First-principles data

Task: estimate the PBE result for CoIr in R-3m (on the lattice of CoFe).
Answer: electronic DOS in a window of about ±0.2 eV centered on the Fermi energy 1.139 states/eV per atom, mean Fermi velocity ⟨vF⟩ 4.619 10⁵ m/s, spin polarization ratio near the Fermi energy 8.67 % and highest spin moment of any atom 0.750 Bohr magnetons

Q: What does PBEsol give for Pb3HgVP4 in P-43m (at 6 GPa) (remark: doubtful)?
A: The electronic DOS in a window of about ±0.2 eV centered on the Fermi energy is 0.486 states/eV per atom.

Q: What does LDA give for ZrNbB4 in P6/mmm (on the lattice of TiNbB4)?
A: The electronic DOS in a window of about ±0.2 eV centered on the Fermi energy is 0.194 states/eV per atom.

Q: What does PBE give for Sc2BC2 in I4/mmm?
A: The electronic DOS in a window of about ±0.2 eV centered on the Fermi energy is 0.383 states/eV per atom.

Task: estimate the GFN1-xTB (tight binding) result for a freestanding sheet of NbWS2Se2 (+0.8% biaxial strain in its plane).
Answer: electronic DOS in a window of about ±0.2 eV centered on the Fermi energy 0.786 states/eV per atom, energy difference ΔE with respect to the unstrained lattice 1.393 meV/atom and mean normal membrane stress (tension positive) 0.710 N/m

Task: estimate the PBE result for indium(II) telluride (InTe) in Fm-3m.
Answer: electronic DOS in a window of about ±0.2 eV centered on the Fermi energy 0.507 states/eV per atom and mean Fermi velocity ⟨vF⟩ 9.169 10⁵ m/s

Task: estimate the PBE result for CdMnO2 in R-3m (-1.2% biaxial strain in the (0001) plane) (remark: doubtful).
Answer: electronic DOS in a window of about ±0.2 eV centered on the Fermi energy 0.181 states/eV per atom and spin polarization ratio near the Fermi energy 83.97 %

Q: What does r²SCAN give for KLaSn2Te6 in P4/mmm (remark: doubtful)?
A: The electronic DOS in a window of about ±0.2 eV centered on the Fermi energy is 0.382 states/eV per atom.

Q: What does LDA+U give for LiYTa in P63/mmc (on the lattice of LiScTa)?
A: The electronic DOS in a window of about ±0.2 eV centered on the Fermi energy is 1.160 states/eV per atom.

Task: estimate the revTPSS result for beta-iron monoboride in Pnma (-2.25% biaxial strain in the (001) plane).
Answer: electronic DOS in a window of about ±0.2 eV centered on the Fermi energy 0.796 states/eV per atom, spin polarization ratio near the Fermi energy -62.78 % and highest spin moment of any atom 1.281 Bohr magnetons
In the lab, unstrained FeB (Pnma) shows an ordered moment of 1.1 μB (for Fe, 4 K, magnetisation).

Q: What does PBEsol give for W5Co in Cmmm (at 7.5 GPa)?
A: The electronic DOS in a window of about ±0.2 eV centered on the Fermi energy is 0.909 states/eV per atom, the spin polarization ratio near the Fermi energy is -18.61 % and the highest spin moment of any atom is 1.157 Bohr magnetons.

Q: What does PBE give for β-LiAl in Fd-3m (+1% uniaxial strain along [001])?
A: The electronic DOS in a window of about ±0.2 eV centered on the Fermi energy is 0.173 states/eV per atom, the mean Fermi velocity ⟨vF⟩ is 5.684 10⁵ m/s, the energy difference ΔE with respect to the unstrained lattice is 0.158 meV/atom and the applied uniaxial stress (σ > 0 for tension) is 0.315 GPa.

Q: What does AM05 give for CdIn2GeO6 in P-6m2 (on the lattice of CuIn2GeO6)?
A: The electronic DOS in a window of about ±0.2 eV centered on the Fermi energy is 0.071 states/eV per atom.

Task: estimate the PBEsol result for PbSn in F-43m.
Answer: electronic DOS in a window of about ±0.2 eV centered on the Fermi energy 0.188 states/eV per atom and mean Fermi velocity ⟨vF⟩ 8.030 10⁵ m/s

Q: What does PBE give for InGaNAs in Pmm2?
A: The electronic DOS in a window of about ±0.2 eV centered on the Fermi energy is 0.242 states/eV per atom and the mean Fermi velocity ⟨vF⟩ is 5.182 10⁵ m/s.

Q: What does r²SCAN give for body-centered cubic molybdenum?
A: The electronic DOS in a window of about ±0.2 eV centered on the Fermi energy is 0.568 states/eV per atom and the mean Fermi velocity ⟨vF⟩ is 8.217 10⁵ m/s.

Task: estimate the PBEsol result for PbCdTe2 in R-3m (+0.75% biaxial strain in the (0001) plane) (remark: doubtful).
Answer: electronic DOS in a window of about ±0.2 eV centered on the Fermi energy 0.121 states/eV per atom

Task: estimate the PBE+D3(BJ) result for AuGaO2 in P3m1 (on the lattice of AuAlO2) (remark: doubtful).
Answer: electronic DOS in a window of about ±0.2 eV centered on the Fermi energy 0.260 states/eV per atom

Task: estimate the LDA result for Pt4GeSi3 in Pm.
Answer: electronic DOS in a window of about ±0.2 eV centered on the Fermi energy 0.254 states/eV per atom

Task: estimate the r²SCAN result for MnRhNiGe in F-43m.
Answer: electronic DOS in a window of about ±0.2 eV centered on the Fermi energy 0.739 states/eV per atom, mean Fermi velocity ⟨vF⟩ 3.792 10⁵ m/s, spin polarization ratio near the Fermi energy -45.18 % and highest spin moment of any atom 3.854 Bohr magnetons

Q: What does PBEsol give for ZnWO3 in R-3c (+1% uniaxial strain along [11-20])?
A: The electronic DOS in a window of about ±0.2 eV centered on the Fermi energy is 0.406 states/eV per atom, the energy difference ΔE with respect to the unstrained lattice is 0.756 meV/atom and the applied uniaxial stress (σ > 0 for tension) is 2.554 GPa.

Task: estimate the PBEsol result for MgLi2 in Fd-3m.
Answer: electronic DOS in a window of about ±0.2 eV centered on the Fermi energy 0.532 states/eV per atom

Q: What does PBE give for Au in Fm-3m?
A: The electronic DOS in a window of about ±0.2 eV centered on the Fermi energy is 0.293 states/eV per atom, the mean Fermi velocity ⟨vF⟩ is 13.28 10⁵ m/s, the Hill shear modulus is 19.42 GPa, the VRH Young's modulus is 55.65 GPa, the C11 is 153.5 GPa and the C12 is 131.0 GPa.
Experiment gives it a shear modulus of 28 GPa (fcc, polycrystal), a Young's modulus of 77 GPa (298 K, commercially pure), a C11 of 186 GPa (single crystal, 298 K, adiabatic) and a C12 of 163 GPa (fcc, 298 K).

Task: estimate the PBE+D3(BJ) result for TaWSSe3 in P3m1 (+1.5% biaxial strain in the (0001) plane, other dimensions held).
Answer: electronic DOS in a window of about ±0.2 eV centered on the Fermi energy 0.431 states/eV per atom, energy difference ΔE with respect to the unstrained lattice 6.099 meV/atom and average in-plane normal stress (+ tensile, − compressive) 3.345 GPa

Task: estimate the r²SCAN result for RbScRu2O6 in P4/mmm.
Answer: electronic DOS in a window of about ±0.2 eV centered on the Fermi energy 0.519 states/eV per atom

Q: What does r²SCAN give for A15 Nb3Pb (remark: doubtful: the average over energy may be far from the value at the Fermi level itself, and can even change the other way)?
A: The electronic DOS in a window of about ±0.2 eV centered on the Fermi energy is 1.288 states/eV per atom.

Task: estimate the r²SCAN result for PtCoSi in Pm.
Answer: electronic DOS in a window of about ±0.2 eV centered on the Fermi energy 0.426 states/eV per atom, spin polarization ratio near the Fermi energy -50.15 % and highest spin moment of any atom 1.352 Bohr magnetons

Task: estimate the PBEsol result for hexagonal close-packed osmium.
Answer: electronic DOS in a window of about ±0.2 eV centered on the Fermi energy 0.591 states/eV per atom, mean Fermi velocity ⟨vF⟩ 7.977 10⁵ m/s and m.p. 3333 K
Experimentally, it has a melting point of 3306 K (CRC Handbook value).

Q: What does PBE give for rutile tungsten(IV) oxide in P42/mnm (at 2.5 GPa)?
A: The electronic DOS in a window of about ±0.2 eV centered on the Fermi energy is 0.255 states/eV per atom.

Q: What does PBE give for Zr4AlIn in P-6m2?
A: The electronic DOS in a window of about ±0.2 eV centered on the Fermi energy is 1.001 states/eV per atom.

Q: What does PBE give for Ba2Hf2P3Br3 in P-6m2 (on the lattice of Ba2Hf2P3Cl3)?
A: The electronic DOS in a window of about ±0.2 eV centered on the Fermi energy is 0.233 states/eV per atom.

Task: estimate the r²SCAN result for a sheet of Ta4MoS10.
Answer: electronic DOS in a window of about ±0.2 eV centered on the Fermi energy 0.438 states/eV per atom